We ran PET-OMat-S+D3(BJ) (machine-learned potential) on hexagonal NbLiO₂ in P6₃/mmc (under biaxial strain of +2% in the (10-10) plane, other dimensions fixed) (remark: without LO-TO splitting) and found that its ω_max(Γ) is 673 cm-1.
When rhombohedral Zn₄CdS₂Te₃ in R3m is calculated with Stillinger-Weber (force field), the incompressibility is 75 GPa.
When CdGa2S3Se in P1 is calculated with r²SCAN, the harmonic average of the effective mass of holes over crystal directions is 0.556 m_0.
We ran HSE06 on SrSnV2O8 in P-3m1 (-1.5% biaxial strain in the (11-20) plane) and found that its calculated minimum direct band gap is 4.995 eV.
When trigonal CuAuCo in P3m1 (under biaxial strain of +3% in the (11-20) plane, other dimensions fixed) is calculated with MACE-MPA-0 (machine-learned potential) (remark: without LO-TO splitting), the ω_max(Γ) is 193 cm-1.
We ran PBEsol on Na2SnGeCl6 in R3 (-0.5% uniaxial strain along [1-100]) and found that its frequency of the lowest Γ-point optical mode (negative values denote imaginary frequencies) is 46.75 cm-1, its ⟨ε_∞⟩ is 3.616 and its polarization-averaged long-wavelength refractive index is 1.902.
When tetragonal Al₂PtMo in P4/mmm is calculated with r²SCAN (remark: without LO-TO splitting), the ω_max(Γ) is 362 cm-1.
We ran PET-OMat-S (machine-learned potential) on ZnPt2Ga in I4/mmm and found that its c44 is 47.60 GPa, its Hill-averaged Poisson ratio is 0.374, its polycrystalline P-wave velocity is 4.011 km s⁻¹, its transverse acoustic velocity v_T in polycrystalline form is 1.800 km s⁻¹ and its Debye temperature Θ_D from the average sound velocity is 245.9 K.
We ran r²SCAN on rhombohedral Al₅As₂P₃ in R3m (+0.75% equibiaxial strain in (0001)) and found that its a-axis lattice constant is 3.959 angstrom, its lattice parameter c is 47.96 angstrom, its mass density is 2.890 g/cc, its mean NN distance is 2.397 angstrom, its shortest bond length from Al to its first coordination sphere is 2.374 angstrom and its longest Al bond length in the first coordination shell is 2.456 angstrom.
We ran r²SCAN on trigonal SnRu₂MnSc₂ in P-3m1 and found that its average volume per atom is 16.7 Å³/atom.
When Nb3WO8 in Pm-3m (+2.4% uniaxial strain along [111]) is calculated with r²SCAN+SOC, the mean density of states in a window of roughly ±0.4 eV centred on E_F is 1.074 states/eV per atom, the energy relative to the unstrained structure is 2.524 meV atom⁻¹ and the uniaxial stress (tension positive) is 3.930 GPa.
We ran LAK on orthorhombic NiPtRu₂ in Cmmm (+0.8% equibiaxial strain in (100)) and found that its mean density of states in a window of roughly ±0.2 eV centred on E_F is 1.470 states/eV per atom, its Fermi-surface average of v_F is 3.625 10⁵ m/s, its energy relative to the unstrained structure is 1.940 meV atom⁻¹ and its avg. in-plane stress (+ = tension) is 2.839 GPa.
We ran PBEsol on Li6OTe2 in Fm-3m and found that its average volume per atom is 17.0 Å³/atom.
When rock-salt GaSb is calculated with r²SCAN+rVV10 (remark: doubtful: it includes the strain energy of another functional's geometry), the ΔE relative to the ZB phase is 255.0 meV atom⁻¹.
We ran PBEsol on tetragonal Ca₄GeP in P4/mmm and found that its average volume per atom is 27.7 Å³/atom.
We ran r²SCAN on tetragonal Ag₂Au₄La in I4/mmm and found that its basal-plane resistivity due to electron-phonon scattering at room temperature is 25.90 μΩ-cm, its phonon resistivity ρ_ph parallel to c at room temperature is 27.83 μΩ-cm, its EPC constant λ is 0.448 and its electron mean free path (EMFP) at room temperature is 6.455 nm.
We ran PET-OMat-S+D3(BJ) (machine-learned potential) on wurtzite BP in P6₃mc (+3% strain applied along the [11-20] axis) and found that its average volume per atom is 11.7 Å³/atom. When unstrained BP (F-43m) is measured, the volume is 11.68 Å³/atom (diffraction).
We ran MACE-MPA-0 (machine-learned potential) on Co3InAl2 in P4/mmm and found that its enthalpy of formation is -0.32 eV per atom.
We ran PBEsol on rhombohedral SrNaSeCl in R3m and found that its incompressibility is 24 GPa.
When trigonal Bi₂K₅Cs in P3m1 is calculated with r²SCAN, the average volume per atom is 47.5 Å³/atom.
When orthorhombic Cr₃VB₂ in Fmm2 is calculated with HISS, the calculated band gap E_g is 0.00 eV.
When tetragonal BiSr₂H₂ in I4/mmm is calculated with HSE06, the average volume per atom is 23.5 Å³/atom.
When wurtzite BN ([1-100]–[11-20] shear strain: +3.38%) is calculated with LDA (remark: without LO-TO splitting), the ω_max(Γ) is 1138 cm-1. Experiment gives unstrained BN (hexagonal, AA' stacking, P63/mmc) a highest zone-centre phonon of 1366 cm⁻¹ (Raman spectroscopy).
When Mn3GaN in P-4m2 (on the lattice of Mn3AgN) is calculated with PBEsol, the mean density of states in a window of roughly ±0.4 eV centred on E_F is 0.895 states/eV per atom, the maximum phonon frequency at Γ (simulation cell) is 674.1 cm-1 and the maximum spin magnetic moment on a single atom is 2.200 μ_B. Experimentally, unstrained Mn3GaN (cubic, Pm-3m) has an ordered moment of 2.34 μB (for Mn, 4.2 K).
When cubic AgPt₆Mg in Fm-3m is calculated with SG4 (remark: without LO-TO splitting), the ω_max(Γ) is 281 cm-1.
We ran r²SCAN on rhombohedral AlLaO₃ (+0.8% equibiaxial strain in (10-10)) and found that its calculated band gap E_g is 4.26 eV. Measurements on unstrained AlLaO3 (perovskite, R-3c) find a band gap of 5.6 eV.
We ran PBEsol+DMFT on orthorhombic Ir₂CuCr₃Zr₆ in Cmmm and found that its maximum dynamically screened moment of a d shell in the paramagnetic state is 1.375 μ_B, its largest instantaneous d-shell magnetic moment is 2.396 μ_B and its m*/m_band is 1.882.
We ran PET-MAD-S 1.6 (machine-learned potential) on Sr2Hf3S8 in C2/m and found that its modulus of rigidity (Hill average) is 18.87 GPa, its Young's modulus E in the Hill approximation is 50.86 GPa, its Hill-averaged Poisson ratio is 0.348, its polycrystalline P-wave velocity is 4.083 km s⁻¹, its transverse acoustic velocity v_T in polycrystalline form is 1.972 km s⁻¹ and its Debye temperature Θ_D from the average sound velocity is 224.3 K.
When CsCl2 in C2/m is calculated with PBEsol (remark: without LO-TO splitting), the ω_max(Γ) is 346 cm-1.
When triclinic Au₄S₄I₃Br in P1 is calculated with r²SCAN+D3(BJ), the mass density is 6.918 g/cc, the mean NN distance is 2.361 angstrom, the a-axis lattice constant is 5.826 angstrom, the b-axis length is 7.711 angstrom, the lattice parameter c is 7.771 angstrom and the average distance from Br to the nearest atom is 2.486 angstrom.
We ran PBEsol on trigonal AlGa₂N₂P in P3m1 (+1% equibiaxial strain in (11-20)) and found that its average volume per atom is 13.9 Å³/atom.
When rhombohedral Pb₄SnSe₂Te₃ in R3m is calculated with r²SCAN, the average volume per atom is 32.1 Å³/atom.